Simulation summary

crystal, symmetry, case, experiment, functional, remark, result
triclinic In3GaNAs3, #1, "Si-for-Ga substitution (Si_Ga), on 1 of 4 sublattice sites", -, HSE06 hybrid DFT, -, density of states within about 0.4 eV of the Fermi level 0.081 states/eV per atom
trigonal HfTiGe, #157, -, -, r²SCAN+SOC, -, density of states within about 0.4 eV of the Fermi level 0.577 states/eV per atom
Ta3Mo3Si8, Amm2, -, -, rMS-RPBEl, doubtful: it includes the strain energy of another functional's geometry, formation energy -0.4 eV/atom
orthorhombic Ti2Sn, #63, "Sb-for-Sn substitution (Sb_Sn), on 1 of 12 sublattice sites", -, MS-PBEl, -, density of states within about 0.4 eV of the Fermi level 1.053 states/eV per atom
orthorhombic Ir2Rh(001) surface, #71, 12.1 Å slab, -, optB86b-vdW, doubtful: it includes the strain energy of another functional's geometry, surface energy 3.6 J/m2
tetragonal Zr4Ag, #139, "Au-for-Ag substitution (Au_Ag), on 1 of 5 sublattice sites", -, r²SCAN+SOC, doubtful: it includes the strain energy of another functional's geometry, substitution energy -1.2 eV
triclinic CsLiCdO2(010) surface, #2, 16.9 Å slab, -, GGA-PBEsol, -, ionization energy 3.8 eV
tetragonal WPt6Zn, #123, "neutral Pt on the Zn site (Pt_Zn), supercell of 32 atoms", -, vdW-DF2, -, density of states within about 0.4 eV of the Fermi level 0.789 states/eV per atom
Co2Pt3Ni4, C2/m, "(001) surface, 11.1 Å film", -, PET-OMat-S (machine-learned potential), -, surface energy 2.1 J/m2
monoclinic InGa7PSb7, #8, "neutral native Sb interstitial (Sb_i), 32-atom cell, chemical potentials of the pure elements", -, rev-vdW-DF2, doubtful: it includes the strain energy of another functional's geometry, formation energy 2.7 eV
K2CaSn2S4, C2/m, "(100) surface, 19.5 Å film", -, r2SCAN meta-GGA, -, ionization energy 4.3 eV
hexagonal FeNiGe, #189, -, -, GGA-PBEsol, -, volume 12 Å³/atom
orthorhombic Ta11W, #65, -, -, GGA-PBEsol, -, lowest optical phonon at the zone centre (negative if imaginary) 88.07 cm⁻¹
rhombohedral LaAgAl4Ge2, #166, -, -, r2SCAN meta-GGA, doubtful: it includes the strain energy of another functional's geometry, formation energy -0.4 eV/atom
tetragonal MgZnO2, #115, "neutral Zn on the Mg site (Zn_Mg), supercell of 32 atoms", "MgZnO2 (alloy, P63mc): band gap 4.5 eV (film)", HSE06 hybrid DFT, -, calculated widest gap near the Fermi level 3.318 eV; calculated gap between filled and empty levels 3.318 eV
A15 V3Sb, #223, "Si-for-Sb substitution (Si_Sb), on 1 of 8 sublattice sites", -, PBEsol+DMFT, -, largest lasting moment of a d shell in the paramagnet 0.162 μB; largest instantaneous moment of a d shell 1.913 μB
tetragonal Hg2SnSiAs4(100) surface, #82, 12.0 Å slab, -, r2SCAN meta-GGA, -, surface energy 0.5 J/m2
tetragonal ZrPd5Ga, #123, "neutral Pd vacancy defect (Vac_Pd) (12-fold site), 28-atom cell, chemical potentials of the pure elements", -, GGA-PBEsol, -, formation energy 2.2 eV
tetragonal MoPt2Cu, #123, -, -, EAM (force field), -, bulk modulus 195 GPa
HgZn3Se4, P3m1, "Li substituting for Hg, 1 in 4", -, MACE-MPA-0 (machine-learned potential), -, substitution energy -1.7 eV
tetragonal Co4Ni5(001) surface, #139, 5.2 Å slab, -, HSE06 hybrid DFT, "doubtful: the run may have ended in a false, metastable or unconverged electronic or spin state", density of states within about 0.2 eV of the Fermi level 0.214 states/eV per atom; spin polarisation near the Fermi level 43.75 %; largest spin moment on one atom 2.257 μB
tetragonal FeCo8(100) surface, #139, 3.7 Å slab, -, MEAM (force field), -, surface energy 2.2 J/m2
tetragonal SrMg5, #123, "neutral Sr vacancy defect (Vac_Sr), 54-atom cell, Mg-rich growth conditions", -, GGA-PBEsol, -, formation energy 1.2 eV
cubic ZnInSn(110) surface, #216, 9.3 Å slab, -, HSE06 hybrid DFT, -, calculated band gap 0.0 eV